First-principles data

Within DFT (r2SCAN), FeTiMoSe₄ (space group Cm) (remark: the magnetic order is undecided) is found to have a max. atomic moment of 3.21 Bohr magnetons, a saturation magnetization of 0.00 T and a magnitude of the spin polarization at the Fermi level of 0.0 %.
Experiment gives Nb3Si (Ni3P type) a density of 7.3 g/cm³. Within DFT (r2SCAN), Nb₃Si (space group Pnma) is found to have a mass per unit volume of 7.48 g/cc, an energy above the convex hull of competing phases of 72 meV atom⁻¹, a cohesive energy of the solid of 6.41 eV/atom and a density of states at the Fermi level of 0.55 per eV per atom.
double perovskite tricalcium tungstate (compare: structure) was studied in PBE against the same structure, where its PBE energy relative to the lower-energy structure reported in the trial equals 24 meV atom⁻¹.
Within evGW0, Y₃Cu₃Sb₄ (space group I-43d) is found to have a calculated band gap of 0.70 eV.
BaAl₂Si₂ (space group P-3m1) was studied in DFT (r2SCAN), where its net spin moment equals 0.00 μ_B/atom.
anti-Ruddlesden-Popper Ca₄Sb₂O was studied in DFT (r2SCAN), where its mass per unit volume equals 3.90 g/cc and its cohesive energy of the solid equals 4.18 eV/atom.
lithium iron(III) diphosphate (space group C2) was studied in r2SCAN+U, where its E_form equals -2.38 eV/atom.
Eu₂Ta₂O₇Cl₂ (space group C2/m) was studied in the free ion's multiplets, where its theoretical free-ion effective moment per f ion at 300 K equals 3.1 Bohr magnetons.
In experiments on FeAsO4 (P21/c), the formation enthalpy is -899 kJ/mol, or -1.553 eV/atom (298.15 K, calorimetry). iron(III) arsenate (space group Cmcm) was studied in r2SCANh, where its E_form equals -1.53 eV/atom.
Ba2AgNbO6 (space group Fm-3m) was studied in DFT (r2SCAN), where its calculated band gap equals 0.63 eV.
VCrH₃ (space group Cm) was studied in DFT (r2SCAN), where its net spin moment equals 0.00 μ_B/atom.
As measured, POBr3 (phase not stated) has a density of 3.342 g/cm³ (194 K). phosphoryl tribromide (space group Pnma) was studied in r2SCAN+D4, where its mass per unit volume equals 3.39 g/cc and its energy above the convex hull of competing phases equals 1 meV atom⁻¹.